First-principles data

formula  symmetry  case  functional  remark  result  experiment
hcp Mg  -  (0001) biaxial strain, ε = -2%  DFT-PBE  -  N(E) within ~0.2 eV of E<sub>F</sub> 0.404 states/eV per atom; mean Fermi velocity ⟨v<sub>F</sub>⟩ 10.01 10⁵ m/s; average in-plane stress (σ<sub>xx</sub> + σ<sub>yy</sub>)/2 (tensile > 0) -1.658 GPa  -
KBiO2  R-3m  -  MACE-MPA-0 (machine-learned potential)  -  Voigt–Reuss–Hill shear modulus 34.22 GPa; Young's modulus E in the Hill approximation 87.71 GPa; C<sub>11</sub> 128.0 GPa; C<sub>12</sub> 45.39 GPa; C<sub>13</sub> 38.00 GPa; C<sub>33</sub> 106.8 GPa  -
Ge3SnZr2O9  Cmmm  at 12 GPa  DFT-PBEsol  -  calculated E<sub>g</sub> 1.68 eV  -
CuAg7O4  R-3m  +2% biaxial strain in the (10-10) plane  BLYP+D3(BJ)  -  strain energy -0.355 meV per atom; average in-plane stress (σ<sub>xx</sub> + σ<sub>yy</sub>)/2 (tensile > 0) -0.164 GPa  -
Pb3C2Ge  P3m1  at 2 GPa  WC  -  N(E) within ~0.4 eV of E<sub>F</sub> 0.242 states/eV per atom  -
TlPbI3  Cmcm  -  DFT-PBE  -  volume per atom 43.6 Å³ per atom  volume = 40.81 Å³/atom (diffraction)
2H-WTe2  P63/mmc  -  DFT-r2SCAN  -  calculated direct gap E<sub>g</sub>,dir 0.996 eV  -
HfNbN<sub>2</sub>  C2/m  -  DFT-PBEsol  -  N(E) within ~0.4 eV of E<sub>F</sub> 0.333 states/eV per atom; relative energy vs. C2/m ordering 19.42 meV per atom  -
CsBiF<sub>4</sub>  R-3m  -  SevenNet-l3i5 (machine-learned potential)  -  lowest ω<sub>opt</sub>(Γ) (< 0 if imaginary) -95.88 cm-1  -
ScIn2YN4  P3m1  -  DFT-PBEsol  -  Debye temperature (elastic) 346.3 K  -
IrCuAs2I2  P21/c  at 4 GPa  DFT (LDA)  -  N(E) within ~0.4 eV of E<sub>F</sub> 0.460 states/eV per atom  -
Al4P3As  P-4m2  -  PET-OMat-S+D3(BJ) (machine-learned potential)  -  B<sub>0</sub> 84 GPa  -
cubic SrTiO<sub>3</sub>  Pm-3m  -  PET-OMat-S+D3(BJ) (machine-learned potential)  without LO-TO splitting  highest-frequency Γ mode without LO–TO splitting 530 cm-1  highest zone-centre phonon = 546 cm⁻¹ (cubic perovskite, earlier experimental reports)
YAl<sub>4</sub>BN<sub>6</sub>  P3m1  -  HSE06@PBE  -  calculated E<sub>g</sub> 3.20 eV  -
Hf<sub>3</sub>Sn<sub>3</sub>N<sub>8</sub>  R-3m  (11-20) biaxial strain, ε = +2%  PET-MAD-S 1.6 (machine-learned potential)  -  strain energy 13.21 meV per atom; average in-plane stress (σ<sub>xx</sub> + σ<sub>yy</sub>)/2 (tensile > 0) 7.898 GPa  -
CrSi<sub>2</sub>  P6<sub>4</sub>22  -  GW (G0W0 from PBE)  -  calculated direct gap E<sub>g</sub>,dir 0.700 eV  smallest direct gap = 0.67 eV (optical absorption)